Simulation summary

[r²SCAN+rVV10] Br6Cs2HgIn (Fm-3m, No. 225): mass density = 5.06 g cm⁻³, decomposition energy (negative if stable) = 54 meV atom⁻¹, cohesive energy (E_coh) = 2.71 eV atom⁻¹, Fermi-level density of states = 0.11 per eV per atom
[DFT (r2SCAN)] MnSi2Zr (Immm, No. 71): E_f = -0.65 eV atom⁻¹
[DFT (r2SCAN)] O6SnTi2 (P-31m, No. 162): mass density = 5.32 g cm⁻³, decomposition energy (negative if stable) = 45 meV atom⁻¹, cohesive energy (E_coh) = 6.07 eV atom⁻¹
[Boltzmann equation in r²SCAN, with Mg's mass set to 112.4] Be2MgSe3 (Cmc2_1, No. 36), temperature: 300, mass of: Mg, mass: 112.4: share of κ_lat due to interband phonon tunnelling at 300 K (r2SCAN, Boltzmann equation, mass substitution on one element) = 1.00 %, four-phonon contribution to the total scattering rate of heat-carrying phonons at 300 K with one element's mass modified (BTE, r2SCAN) = 7.0 %, phonon mean free path at 50% cumulative lattice thermal conductivity at 300 K (BTE, r2SCAN, one element's mass changed) = 275.7 nm, a-axis lattice thermal conductivity κ_lat at 300 K with mass substitution on one element (r2SCAN, phonon BTE) = 10.26 W/mK, κL along b at 300 K (r2SCAN, phonon BTE, modified mass for one element) = 12.06 W/mK, κL along c at 300 K (r2SCAN BTE, mass of one atomic species changed) = 11.59 W/mK
[DFT (r2SCAN)] PdSn (P63/mmc): volume = 20.1 Å³/atom [experiment: PdSn (Pnma): volume = 18.74 Å³/atom (diffraction)]
[r²SCAN+U] CuMg14ZnO16 (Pmmm): E_f = -2.81 eV atom⁻¹
[DFT (r2SCAN)] bismuth orthoniobate (Pnna, No. 52): magnetic moment = 0.00 μB per atom
[r²SCAN+DMFT at 600 K with a fixed double counting] Ti2Mn3Ge (P63/mmc): relative resistivity variation (assumed scattering rate 1/τ → 0.1/τ) = 44 %, electronic thermal conductivity κe in the paramagnetic state at 600 K from DMFT = 15.1 W/mK
[r²SCAN+rVV10] Al10O16Zn (R3m, No. 160): mass density = 3.94 g cm⁻³, decomposition energy (negative if stable) = 35 meV atom⁻¹, cohesive energy (E_coh) = 6.36 eV atom⁻¹
[Boltzmann equation in r²SCAN] AlCu2InTe4 (I-4, No. 82): wave-like tunneling fraction of the lattice thermal conductivity at 300 K from the Boltzmann transport equation with r2SCAN = 0.96 %, κL,max/κL,min (r2SCAN, 300 K) = 1.08, lattice thermal conductivity along the least conductive direction at 300 K (r2SCAN) = 7.07 W/mK, average frequency-normalised phonon broadening at 300 K at the r2SCAN level = 1.2 %, BTE-calculated mean phonon thermal conductivity κph at 300 K using the r²SCAN functional = 7.43 W/mK
[r²SCAN+rVV10 with independent particles and HSE06's gap] DySb3S6 (P21/m): polarization-dependent absorption edge shift = 0.20 eV, high-frequency dielectric constant ε∞ in the independent-particle approximation = 11.67, α(589 nm) = 11.46 per μm
[DFT (r2SCAN)] IrNdSi3 (I4mm, No. 107): shear elastic modulus = 70 GPa, Young's modulus = 179 GPa